Calculated properties

We ran GGA-PBE on HfVO4 in P-421m (+2% biaxial strain in the (001) plane) and found that its density of states within about 0.4 eV of the Fermi energy is 0.372 states/eV per atom, its spin polarization near EF is 97.66 % and its highest spin moment of any atom is 1.014 μ_B.
When monoclinic W4GeSi7 in Pm, no. 6 is calculated with GGA-PBE, the V/N is 13.9 Å^3/atom.
We ran LDA on La2CrNiO6 in Fm-3m and found that its calculated electronic band gap is 0.00 eV.
When rhombohedral KLiTa2O6 in R3, no. 146 (external pressure of 3 GPa) is calculated with SCAN, the calculated direct gap Eg,dir is 3.426 eV.
We ran GGA-PBE on rhombohedral Li2VOsO6 in R3, no. 146 and found that its ΔHf is -1.79 eV per atom.
We ran PET-OMat-S (machine-learned potential) on cubic V2WNb in Fm-3m, no. 225 and found that its isotropic shear modulus μ (Hill approximation) is 23.59 GPa, its Hill-averaged Young's modulus is 68.05 GPa, its stiffness matrix element C11 is 259.5 GPa, its stiffness matrix element C12 is 164.2 GPa, its stiffness matrix element C44 is 14.12 GPa and its νH is 0.442.
We ran GGA-PBEsol on Y2NP in R-3m (-1.6% uniaxial strain along [1-100]) and found that its mean transverse normal strain is 0.451 %.
We ran GW (G0W0@PBE) on trigonal WMoS3Se in P3m1, no. 156 (under biaxial strain of +1.5% in the (0001) plane) and found that its calculated electronic band gap is 1.20 eV.
When cubic BaPd2 in Fd-3m, no. 227 (in the CaPd2 lattice) is calculated with GGA-PBE, the lowest q = 0 optical phonon frequency ν_opt (minus sign if imaginary) is 91.37 cm^-1.
When trigonal AlGaSb2 in P3m1, no. 156 is calculated with HSE, the calculated electronic band gap is 0.75 eV.
We ran PET-OMat-S (machine-learned potential) on tetragonal Ca2TiRuO6 in P4/mmm, no. 123 and found that its lowest q = 0 optical phonon frequency ν_opt (minus sign if imaginary) is -189.3 cm^-1.
When monoclinic PbCd5S2Se4 in Cm, no. 8 (under uniaxial strain of -0.75% in the [010] direction) is calculated with MACE-MPA-0 (machine-learned potential), the V/N is 30.3 Å^3/atom.
When hexagonal aluminium diboride in P6/mmm, no. 191 (in the MgB2 lattice) is calculated with PET-OMAD-S (machine-learned potential), the isotropic shear modulus μ (Hill approximation) is 58.44 GPa, the Hill-averaged Young's modulus is 151.2 GPa, the stiffness matrix element C11 is 449.8 GPa, the stiffness matrix element C12 is 42.33 GPa, the stiffness matrix element C13 is -11.77 GPa and the stiffness matrix element C33 is 233.6 GPa. Experiment gives unstrained AlB2 (P6/mmm) a Young's modulus of 500 GPa (single crystal, platelets, tensile, in platelet plane).
We ran GGA-PBEsol on InAlPAs in R3m (+2% biaxial strain in the (0001) plane, other dimensions held) and found that its lowest q = 0 optical phonon frequency ν_opt (minus sign if imaginary) is 70.46 cm^-1.
We ran MACE-MPA-0 (machine-learned potential) on rhombohedral trimanganese tellurate in R-3, no. 148 (under uniaxial strain of +0.5% in the [11-20] direction) and found that its V/N is 12.8 Å^3/atom. As measured, unstrained Mn3TeO6 (R-3) has a volume of 12.11 Å³/atom (293 K, diffraction).
When tetragonal hafnium zirconate in P-4m2, no. 115 is calculated with LDA, the a is 3.547 Å, the unit-cell parameter c is 5.107 Å, the mass density is 8.624 g/cm3, the average nearest-neighbor distance is 2.060 Å, the shortest Hf nearest-neighbour distance is 2.057 Å and the longest center-to-vertex distance in the Hf coordination polyhedron is 2.322 Å.